DFT results

| formula | symmetry | case | method | remark | result | expt. |
|---|---|---|---|---|---|---|
| Al4PAsSb2 | Cm | -3% uniaxial strain along [001] | PBEsol | - | calculated minimum vertical band gap 0.985 eV | - |
| AuCuPd6 | P2/m, no. 10 | on the lattice of Ni6CuAu | PBEsol+SOC | - | DOS near EF (about ±0.2 eV) 1.100 states/eV per atom | - |
| Ta8Te3 | R-3m, no. 166 | - | r2SCAN+rVV10 | - | DOS near EF (about ±0.4 eV) 0.912 states/eV per atom | - |
| BaIrPb | P4/nmm, no. 129 | - | r²SCAN | - | crystal density 10.03 g/cc; mean nearest-neighbour (NN) spacing 2.986 angstrom; unit-cell edge length a 4.665 angstrom; unit-cell parameter c 8.167 angstrom; mean bond length between the Pb site and its 4 nearest neighbours 2.778 angstrom | - |
| CoIr2Pd3 | R32, no. 155 | - | SevenNet-0 (machine-learned potential) | - | softest optical mode frequency at q = 0 (negative if unstable) 67.18 1/cm | - |
| AsGa6P4Sb | C222, no. 21 | - | PET-OMAD-S (machine-learned potential) | - | Debye temperature ΘD from the average sound velocity 347.0 K | - |
| FeMn2Ni4Pt | Pmmm, no. 47 | - | PBEsol | not the ground state; doubtful: it relaxed to a cell whose proportions differ from the given one's by over 8% | longitudinal sound velocity vl (polycrystalline) 5.455 km/s; S-wave velocity of the polycrystalline material 2.983 km/s; Debye temperature ΘD from the average sound velocity 439.0 K | - |
| Au2CdGeTe4 | I-42m | - | LDA | doubtful: it includes the strain energy of another functional's geometry | ΔEf -0.06 eV/atom | - |
| Cu2LuMg | P4/mmm, no. 123 | - | r2SCAN+D4 | - | ΔEf -0.12 eV/atom | - |
| Al3Cu3Ni | R3m, no. 160 | - | EAM (force field) | doubtful: it relaxed to a cell whose proportions differ from the given one's by over 8% | V/N 13.9 Å³/atom | - |
| C7H6ClNO2 | P-1, no. 2 | - | LDA | - | calculated VBM–CBM gap 3.43 eV | - |
| MnNbO3 | R-3c | spins alternating (0001) planes | HSE06 | - | largest atomic spin magnetic moment 4.541 Bohr magnetons | - |
| NPbTi2 | R-3m, no. 166 | - | PBEsol+DMFT | - | largest paramagnetic-state d-shell local moment at long times 0.132 Bohr magnetons; max. instantaneous d moment 1.572 Bohr magnetons; m*/m_band 1.206 | - |
| ZnWO4 | P2/c | +2% uniaxial strain along [001] | PBEsol | - | E_strained − E_unstrained 2.588 meV/atom; uniaxial stress σ (positive in tension) 3.981 GPa | - |
| Au3Cu7 | C2/m, no. 12 | +2.4% uniaxial strain along [100] | BEEF-vdW | - | DOS near EF (about ±0.2 eV) 0.279 states/eV per atom | - |
| BiVZn | I4/mmm, no. 139 | - | r2SCAN-L | doubtful: the average over energy may be far from the value at the Fermi level itself, and can even change the other way | DOS near EF (about ±0.2 eV) 0.695 states/eV per atom | - |
| C20H18 | C2 | - | rVV10 | - | hole effective mass mh* harmonically averaged over directions 3.403 m_0 | - |
| antiperovskite CSnY3 | - | - | TM | - | DOS near EF (about ±0.2 eV) 0.437 states/eV per atom | - |
| F6PaRb | Cmme, no. 67 | - | rVV10 | - | V/N 19.1 Å³/atom | volume 17.73 Å³/atom (diffraction) |
| BaSr3Pd | I4mm | - | HSE06 | - | V/N 48.6 Å³/atom | - |
| N2Y | Fm-3m, no. 225 | - | PBEsol | doubtful: the cell is unstable against strain in DFT | elastic modulus C11 -5.82 GPa; elastic modulus C12 208.1 GPa; elastic modulus C44 56.36 GPa | - |
| CoInPd2 | P4/mmm, no. 123 | - | r²SCAN | - | longitudinal sound velocity vl (polycrystalline) 4.667 km/s; S-wave velocity of the polycrystalline material 2.365 km/s; Debye temperature ΘD from the average sound velocity 316.8 K | - |
| Cd2Hf7O16 | R-3, no. 148 | - | SevenNet-0 (machine-learned potential) | - | ΔEf -3.15 eV/atom | - |
| TiSn3SSe7 | P3m1 | - | LDA | doubtful: it includes the strain energy of another functional's geometry | ΔEf -0.55 eV/atom | - |
| H6MnNaRb | F-43m, no. 216 | on the lattice of KNaMnH6 | PBEsol+DMFT | - | largest paramagnetic-state d-shell local moment at long times 3.252 Bohr magnetons; max. instantaneous d moment 3.411 Bohr magnetons | - |
| Au2Ba2Zn | C2/m, no. 12 | - | WC | - | calculated VBM–CBM gap 0.00 eV | - |
| NiO6Sm2Sn | P4/mmm, no. 123 | - | PET-OMat-S (machine-learned potential) | without LO-TO splitting | top zone-centre optical mode 830 1/cm | - |
| Al2As6GaIn3 | Cm, no. 8 | - | PBEsol | - | V/N 25.4 Å³/atom | - |
| cesium hydride | Pm-3m, no. 221 | - | GW (G₀W₀@PBE) | - | calculated VBM–CBM gap 4.45 eV | CsH (Fm-3m): band gap 4.4 eV (at zero pressure) |
| BeHgTe4Zn2 | R3m, no. 160 | - | HSE06 | - | electron effective mass 0.12 m_0 | - |
| GaSeTeTl | P-6m2, no. 187 | - | HSE06+D3(BJ) | doubtful: the gap is so narrow that the bands may be inverted | electron effective mass 0.05 m_0 | - |
| Ni2P2Zr | I4/mmm, no. 139 | - | PBEsol | - | ΔEf -0.97 eV/atom | - |